crystal, space group, case, theory, remark, result, experimental value
La2Ni4P3, #119, "neutral V(P) (6-fold site), 36-atom cell, μi = μi(pure element)", PBEsol, -, E_form 3.66 eV, -
CoNi2B(110), #63, 12.9 Å thick layer, PBEsol, -, magnetic moment 0.38 μB/atom, -
YScGa, P4/nmm, -, PET-MAD-S 1.6 (machine-learned potential), -, formation enthalpy -0.58 eV atom⁻¹, -
Lu2FeS4, #227, -, HSE06, doubtful: this method may have relaxed the cell to another structure than the given one, N(E) within ~0.4 eV of EF 0.000 states/eV per atom, -
Sc2Pd3Al, P-3m1, -, r2SCAN+D3(BJ), -, N(E) within ~0.4 eV of EF 0.519 states/eV per atom, -
LaRuSn3, #107, -, PET-OMat-S (machine-learned potential), -, lowest zone-center optical phonon frequency (negative if imaginary) 64.95 cm-1, -
BaAs2, #7, -, r²SCAN, -, unit-cell parameter a 6.623 Å; lattice parameter b 12.74 Å; c lattice constant 8.148 Å, -
Ga5AlSb6, #6, "neutral Ga(Sb) (site 3 of 6), 24-atom simulation cell", r²SCAN, -, "avg. 1NN radial relaxation around the defect (+ outward, − inward) -0.127 Å; largest atomic shift in the host crystal 0.163 Å", -
YLuCu2C2, #69, -, HSE06, -, volume per atom 15.5 Å^3/atom, -
Ti2Co2Pd, P4/mbm, "(100) surface, 6.7 Å film", HSE06, -, N(E) within ~0.2 eV of EF 0.530 states/eV per atom, -
CaPdBi(110), #216, 11.8 Å thick layer, MS-PBEl, doubtful: it includes the strain energy of another functional's geometry, surface energy σ 0.67 J m⁻², -
CaMg5Sc4, #123, -, r2SCAN+D3(BJ)-ATM, -, N(E) within ~0.4 eV of EF 0.946 states/eV per atom, -
NpCo2, #227, "neutral V(Co), 24-atom simulation cell", PBEsol, -, "avg. 1NN radial relaxation around the defect (+ outward, − inward) 0.075 Å; largest atomic shift in the host crystal 0.277 Å", -
ordered Cs0.25Rb0.25K0.5Cl, #10, "neutral V(Cl) (next to 1 Cs, 3 K and 2 Rb), 32-atom cell, μi = μi(pure element)", MACE-MPA-0+D3(BJ) (machine-learned potential), -, E_form 4.24 eV, -
GdSeO3Cl(010), #62, 10.5 Å thick layer, HSE06, -, maximum local spin moment 6.923 Bohr magnetons, -
TaSn4S6Se4, #156, "Sb(Sn) (site 2 of 4), 1 out of 12", r²SCAN, -, N(E) within ~0.4 eV of EF 0.203 states/eV per atom, -
MnCo2CuN, #10, -, PBEsol, -, N(E) within ~0.4 eV of EF 0.948 states/eV per atom; spin polarization around the Fermi energy -20.38 %; maximum local spin moment 2.107 Bohr magnetons, -
Au3Ag7Zn, P3, -, HISS, doubtful, N(E) within ~0.4 eV of EF 0.196 states/eV per atom, -
VPtSe4, -, sheet, LDA, -, computed occupied-unoccupied gap 0.000 eV, -
Ca3Ag2F8(100), #10, 13.3 Å thick layer, HSE06, -, computed lowest direct bandgap 3.902 eV, -
Ca2ScO3(001), #71, 4.9 Å thick layer, HSE03, -, computed band gap Eg 0.00 eV, -
MgGa2S2Te2, #1, -, GLLB-SC, -, direction-averaged hole mass mh (harmonic mean) 1.000 mₑ, -
CaZnSn, #216, "Ga(Sn), 1 out of 8", PBEsol, -, N(E) within ~0.4 eV of EF 0.192 states/eV per atom, -
Ca5Ir3O12, #189, -, PBEsol, -, unit-cell parameter a 9.312 Å; c lattice constant 3.190 Å, "a = 9.427, c = 3.195 Å (powder XRD)"